First-principles data

| formula | symmetry | case | measured | functional | remark | result |
|---|---|---|---|---|---|---|
| InAl6P7 | Cm | neutral P vacancy (site 5 of 7), 42-atom cell, from the pure elements | - | MACE-MPA-0 (machine-learned potential) | - | energy of formation 3.60 eV |
| xenotime YPO4 | I41/amd | - | volume 11.90 Å³/atom (diffraction) | GGA-PBE | - | average volume per atom 12.3 A^3/atom |
| β-Ga2O3 | - | (100) face, slab thickness = 11.9 Å | - | HSE06@PBE | - | VBM depth below vacuum 8.39 eV |
| Si2N2O | - | (110)-oriented film, ~9 Å thick, outermost N replaced by Sb | - | GGA-PBE | - | VBM depth below vacuum 4.93 eV |
| Li2AuNiO4 | I-4m2 | (100) face, slab thickness = 10.8 Å | - | r²SCAN | - | electronic density of states near the Fermi level (within about 0.2 eV) 0.290 states/eV per atom |
| LiBiI4 | Imma | (110) face, slab thickness = 12.5 Å | - | GGA-PBE | - | computed smallest valence-to-conduction band gap at the same k-point 1.951 eV |
| Fe2SiP | Pmc21 | - | - | GGA-PBEsol | - | electronic density of states near the Fermi level (within about 0.2 eV) 0.710 states/eV per atom |
| C | - | B substituting for C in a sheet, 12.5% B | - | GGA-PBE | - | thickness between the outermost atoms 0.000 Å; average distance from the dopant site to its 3 nearest neighbors 1.495 Å; change in the in-plane area per atom 4.362 % |
| Hf2SSe2Te | P3m1 | Cl substituting for S, 25% Cl | - | rev-vdW-DF2 | doubtful | electronic density of states near the Fermi level (within about 0.4 eV) 0.263 states/eV per atom |
| wurtzite InN | P63mc | (11-20) face, slab thickness = 7.1 Å | InN (P63mc): electron affinity 5.8 eV (approximate value) | PW91 | - | CBM depth below vacuum 4.86 eV |
| KRbMn2F6 | Fm-3m | - | - | r²SCAN | not the ground state; doubtful: it includes the strain energy of another functional's geometry | RbMnF3–KMnF3 mixing energy (Pm-3m endmembers as reference) 1.149 meV/atom |
| TiSSe | - | As substituting for S in a sheet, 25% As | - | GGA-PBE | - | thickness between the outermost atoms 3.218 Å; average distance from the dopant site to its 3 nearest neighbors 2.541 Å; change in the in-plane area per atom -0.911 % |